Computed values

compound & symmetry & system & measured & method & mean atomic volume [A^3/atom] \\
\hline
trigonal ZrCo$_2$Sb$_2$ & P$\bar{3}$m1 & under 3 GPa pressure & - & vdW-DF3-opt2 & 17.8 \\
TiRuSi & Pnma & -1.5% biaxial strain in the (001) plane & unstrained TiRuSi (Ima2): volume 14.16 Å³/atom (diffraction) & CHGNet 0.3.0 (machine-learned potential) & 14.5 \\
Sr2Au4AgSn3 & P-4m2 & +2% biaxial strain in the (001) plane & - & PET-OMat-S (machine-learned potential) & 25.6 \\
hexagonal TiCu$_2$Al & P6$_3$/mmc & (0001) plane strained biaxially by +0.75% & unstrained TiCu2Al (Fm-3m): volume 13.66 Å³/atom (diffraction) & PET-OMat-S (machine-learned potential) & 14.3 \\
Nb2GaC MAX phase & P63/mmc & +2.4% uniaxial strain along [11-20] & - & DFT-HSE06 & 14.4 \\
ZrFePt4 & F-43m & - & - & SevenNet-0 (machine-learned potential) & 17.0 \\
SrBiO3 & P21/c & - & volume 15.38 Å³/atom (diffraction) & DFT-PBEsol & 15.4 \\
orthorhombic Mg$_2$TiO$_4$ (magnesium orthotitanate) & Imma & under 12 GPa pressure & - & DFT-HSE06 & 10.0 \\
rhombohedral CaAsS$_3$ & R$\bar{3}$ & - & - & rev-vdW-DF2 & 24.7 \\
hexagonal TaC$_2$ & P6/mmm & - & - & DFT-r2SCAN & 9.2 \\
Mg4PdCu2 & R-3m & - & - & DFT-r2SCAN & 17.2 \\
chalcopyrite magnesium silicon phosphide & I$\bar{4}$2d & uniaxially strained by +0.5% along [100] & unstrained MgSiP2 (I-42d): volume 20.65 Å³/atom (diffraction) & PET-OMAD-S (machine-learned potential) & 20.7 \\